Calculated properties

cubic cesium tin chloride by r2SCAN+rVV10 → binding energy per atom relative to free atoms 3.33 eV atom⁻¹
FeSi-type osmium monosilicide in P2_13, r2SCAN-optimized structure by CAM-B3LYP → calculated direct gap Eg^dir 3.76 eV; vs observed: band gap = 0.34 eV (cubic FeSi type, 300 K)
tetragonal strontium carbide by vdW-DF-cx → unit-cell parameter a 4.059 Å, lattice constant c 6.773 Å; vs observed: a = 4.12, c = 6.72 Å (CaC2 type)
PdGa in P213 by HSE06 → volume per atom 15 Å^3/atom; vs observed: volume = 14.68 Å³/atom (295 K, diffraction)
monoclinic potassium lead chloride in P2_1/c by RPBE (remark: the highest of several in any direction) → longitudinal optical phonon frequency at the Γ point 213 cm^-1
orthorhombic barium zinc oxysulfide in Cmcm by LDA → unit-cell parameter a 3.869 Å, b-axis length 12.601 Å, lattice constant c 5.979 Å; vs observed: a = 3.962, b = 12.854, c = 6.117 Å (240 K, diffraction, on the paper's own axes)
Tm2S3 in Ia-3, on the r2SCAN structure by B3LYP (remark: 4f levels left out) → calculated E_gap 3.6 eV; vs observed: Tm2S3 (cubic): band gap = 2.43 eV
orthorhombic SnGa2GeS6 in Fdd2 by HSEsol → unit-cell parameter a 7.156 Å, b-axis length 44.821 Å, lattice constant c 11.748 Å; vs observed: a = 7.229, b = 45.366, c = 11.607 Å (298 K, diffraction, on the paper's own axes)
monoclinic cadmium tetraphosphide in P2_1/c by LAK → E_form -0.2 eV atom⁻¹
Co2B in I4/mcm by r2SCAN+D4 → volume per atom 9 Å^3/atom; vs observed: volume = 8.85 Å³/atom (diffraction)
defect stannite In2HgTe4 by optB88-vdW → bulk modulus B 27 GPa; vs observed: bulk modulus = 29.9 GPa (defect stannite, single crystal, 77 K or room temperature, ultrasonic pulse superposition)
orthorhombic mercuric sulfate in Pmn2_1 by PBEsol → unit-cell parameter a 6.571 Å, b-axis length 4.819 Å, lattice constant c 4.869 Å; vs observed: a = 6.572, b = 4.778, c = 4.812 Å (diffraction, on the paper's own axes)
orthorhombic HgCs2Se2 in Pbam by PBE → calculated direct gap Eg^dir 1.84 eV; vs observed: optical gap = 2.9 eV (powder, diffuse reflectance onset)
TlAsS2 in P21/c by r2SCAN-L → E_form -0.3 eV atom⁻¹
argyrodite-type Ag8SiS6 in Pna2_1 by vdW-DF-cx (remark: it relaxed far from the starting structure) → volume per atom 19 Å^3/atom; vs observed: volume = 19.59 Å³/atom (diffraction)
orthorhombic Re3B in Cmcm by r2SCAN+D3 → volume per atom 12 Å^3/atom; vs observed: volume = 12.21 Å³/atom (diffraction)
half-Heusler titanium cobalt antimonide in F-43m by AM05 → spin moment of titanium 0.00 μ_B, spin moment of cobalt 0.00 μ_B
TlSe-type thallium indium ditelluride by r²SCAN → E_form -0.5 eV atom⁻¹
LBO (LiB3O5) in Pna21 by PBE0 → E_form -2.5 eV atom⁻¹; vs observed: formation enthalpy = -2335.9 kJ/mol (orthorhombic, 298 K)
pyrite-type platinum diantimonide in Pa-3 by vdW-DF-cx → unit-cell parameter a 6.482 Å; vs observed: a = 6.44 Å (pyrite type)
trigonal In3Pd2 in P-3m1 by rev-vdW-DF2 → unit-cell parameter a 4.565 Å, lattice constant c 5.591 Å; vs observed: a = 4.53, c = 5.5 Å (D5_13 type)
CoPS3 in C2/m by rev-vdW-DF2 → P-wave velocity 4.27 km/s, transverse sound speed cT 2.20 km/s, θ_Debye 243 K
NaCl-type barium selenide, based on the r²SCAN-rVV10 crystal structure by r²SCAN (remark: of the electrons alone, at long wavelengths) → refractive index 2.19, refractive index anisotropy (Δn) 0.000; vs observed: refractive index = 2.268 (cubic, at 589 nm, 298 K)
cubic Pt2Ce in Fd-3m by r2SCAN+D3 → spin moment of cerium 1.00 μ_B